DFT results

formula & space group & case & theory & remark & result & measured \\
\hline
Al2Co4CrFe & #166 & - & AM05 & - & near-Fermi-level density of states (DOS, window half-width ≈ 0.4 eV) 0.735 states/eV per atom; degree of spin polarisation around EF 55.62 %; largest local spin magnetic moment μ_spin 2.638 μ_B & - \\
RhRu3Zr4 & #38 & - & DFT-PBEsol & - & mean atomic volume 17 Å^3/atom & - \\
GdInNiPd3 & #160 & - & SevenNet-0 (machine-learned potential) & - & G_Hill 29.19 GPa; polycrystalline Young's modulus (Hill) 81.28 GPa; ω_max(Γ) of the simulation cell 250.9 cm-1; Hill-averaged Poisson ratio 0.392; polycrystalline longitudinal sound velocity 4.012 km s⁻¹; S-wave velocity of the polycrystalline material 1.690 km s⁻¹ & - \\
(10-10) Mo4Nb2W3 surface & #164 & 7.7-Å-thick slab & DFT-PBEsol & - & calculated electronic band gap 0.0 eV & - \\
CaRhAsF & P4/nmm & (100) surface, 10.0 Å film & DFT-HSE06 & doubtful & E_vac − EF 3.7 eV & - \\
B2CoN2NiY2 & #115 & - & MS0 & - & near-Fermi-level density of states (DOS, window half-width ≈ 0.4 eV) 0.310 states/eV per atom & - \\
Ag2IrZn5 & #12 & neutral Ag antisite on the Ir site, supercell size: 32 atoms & DFT-r2SCAN & - & near-Fermi-level density of states (DOS, window half-width ≈ 0.4 eV) 0.275 states/eV per atom & - \\
TaWMoP3 & R3 & neutral W vacancy, 24-atom cell & DFT-r2SCAN & - & near-Fermi-level density of states (DOS, window half-width ≈ 0.4 eV) 0.341 states/eV per atom & - \\
(010) CaGaIrSn surface & #36 & 10.5-Å-thick slab & DFT-HSE06 & doubtful & near-Fermi-level density of states (DOS, window half-width ≈ 0.2 eV) 0.387 states/eV per atom & - \\
zinc-blende InP & F-43m & (110) surface, 14.5 Å film & DFT-HSE06 & - & IP 5.6 eV & ionisation energy 5.69 eV ((110) face, photoelectric threshold) \\
CeO & Fm-3m & neutral H interstitial, 32-atom cell & DFT-r2SCAN & - & near-Fermi-level density of states (DOS, window half-width ≈ 0.4 eV) 1.837 states/eV per atom & - \\
Bi10O12Se9Sn2 & #38 & middle pair & DFT-HSE06 & - & calculated largest gap near EF 1.093 eV; calculated energy gap between occupied and unoccupied states 1.093 eV & - \\
InTi & #51 & - & PBEsol+DMFT & - & largest persistent d-electron local moment in the paramagnet 0.476 μ_B; largest instantaneous d-shell moment m_inst 1.723 μ_B; quasiparticle mass renormalization 1.470 & - \\
NaCuMnSe2 & Cm & - & BEEF-vdW & - & calculated largest gap near EF 0.810 eV; calculated energy gap between occupied and unoccupied states 0.810 eV & - \\
Zr4ZnIn & C2/m & (010) surface, 7.8 Å film & DFT-r2SCAN & - & E_vac − EF 3.4 eV & - \\
Co (cobalt) & - & (0001) film, ~10 Å thick, outermost Co replaced by Rh & HISS & - & net magnetization 1.3 μB per atom & - \\
(001) GeNbNi surface & #139 & 6.4-Å-thick slab & DFT-PBEsol & - & near-Fermi-level density of states (DOS, window half-width ≈ 0.2 eV) 0.643 states/eV per atom & - \\
S4SnZr & #11 & sheet, 2-layer stack & DFT (LDA) & - & conduction band minimum below the vacuum level 5.7 eV & - \\
(110) AuLaYZn surface & #99 & 5.1-Å-thick slab & vdW-DF-C09 & - & calculated electronic band gap 0.0 eV & - \\
FeLa2O6Zn & #148 & - & DFT-HSE06 & doubtful: the run may have ended in a false, metastable or unconverged electronic or spin state & largest local spin magnetic moment μ_spin 2.114 μ_B & - \\
As4Ga2SiZn & #121 & substitutional In on the Ga site, 1 of 10 replaced & MN12-SX & - & calculated largest gap near EF 1.541 eV; calculated energy gap between occupied and unoccupied states 1.541 eV & - \\
LaIn2BiSe4 & P2/m & - & PET-OMat-S (machine-learned potential) & - & K0 34 GPa & - \\
Ge4Ir & #152 & substitutional Zn on the Ir site, 1 of 6 replaced & HSE03 & - & near-Fermi-level density of states (DOS, window half-width ≈ 0.4 eV) 0.241 states/eV per atom & - \\
Ti3Ta2NbRu6 & Fmm2 & V substituting for Ti (site 3 of 3), 1 in 6 & DFT-r2SCAN & - & unit-cell parameter a 6.206 Å; lattice constant b 6.208 Å; unit cell dimension c 18.76 Å; mean distance between the dopant and its 8 nearest neighbours 2.727 Å; relative variation of the volume per atom -0.205 % & - \\
Hf2N5TiZr2 & #107 & - & DFT-r2SCAN & - & near-Fermi-level density of states (DOS, window half-width ≈ 0.4 eV) 0.355 states/eV per atom & - \\
PtMn & P4/mmm & Nb substituting for Mn, 1 in 16 & DFT-PBEsol & doubtful: the run may have ended in a false, metastable or unconverged electronic or spin state & near-Fermi-level density of states (DOS, window half-width ≈ 0.4 eV) 0.620 states/eV per atom & - \\
AuCl2Cs4H & #10 & substitutional Se on the Cl site (site 1 of 2), 1 of 8 replaced & DFT-PBEsol & - & total spin moment per cell 1 μ_B; largest local spin magnetic moment μ_spin 0.490 μ_B & - \\
IrSnU & #189 & neutral U antisite on the Ir site (next to 6 Sn and 3 U), supercell size: 27 atoms & DFT-PBEsol & - & near-Fermi-level density of states (DOS, window half-width ≈ 0.4 eV) 1.962 states/eV per atom; degree of spin polarisation around EF 58.50 %; total spin moment per cell 20.44 μ_B & - \\
Se8Sn3V & #164 & - & rev-vdW-DF2 & - & enthalpy of formation -0.4 eV atom⁻¹ & - \\
Ti2Zr2MoC5 & R3m & neutral Zr-on-Mo antisite, 40-atom cell, from the pure elements & PET-OMAD-S (machine-learned potential) & - & defect formation enthalpy ΔHf -1.6 eV & - \\
(11-20) B2GaP2Sb surface & #156 & 5.4-Å-thick slab & DFT-r2SCAN & - & E_vac − EF 5.1 eV & - \\
BaIrZr & #129 & - & DFT-PBEsol & - & near-Fermi-level density of states (DOS, window half-width ≈ 0.2 eV) 0.967 states/eV per atom; G_Hill 18.28 GPa; polycrystalline Young's modulus (Hill) 48.92 GPa; C11 116.4 GPa; C12 52.88 GPa; C13 38.73 GPa & - \\